DFT results

Within r²SCAN, Ga<sub>5</sub>NAs<sub>2</sub>Sb<sub>2</sub> (R3m) is found to have a V/N of 22.8 Å^3/atom.

UNi5 (F-43m) (+4.5% biaxial strain in the (111) plane) was studied in PBEsol, where its V/N equals 13.0 Å^3/atom.

Within PBEsol, Cd7BeS6Se2 (P3m1) (-2% biaxial strain in the (11-20) plane) is found to have a V/N of 23.7 Å^3/atom.

Within TM, Ni5PbSi (P4/mmm) is found to have a V/N of 12.7 Å^3/atom.

UAl<sub>3</sub> (Pm-3m) (ε_[001] = +2.25%, uniaxial) was studied in HSEsol (remark: not the ground state), where its V/N equals 19.5 Å^3/atom. Measurements on unstrained UAl3 (Pm-3m) find a volume of 19.23 Å³/atom (diffraction).

NiRuGe<sub>2</sub> (P2<sub>1</sub>/m) was studied in HSE06, where its V/N equals 13.5 Å^3/atom.

Sc<sub>2</sub>FeAlC (P4/mmm) (pressure: 9 GPa) was studied in LDA, where its V/N equals 13.5 Å^3/atom.

Sr<sub>9</sub>Te<sub>2</sub>SeC<sub>9</sub> (P-62m) was studied in r²SCAN, where its V/N equals 23.8 Å^3/atom.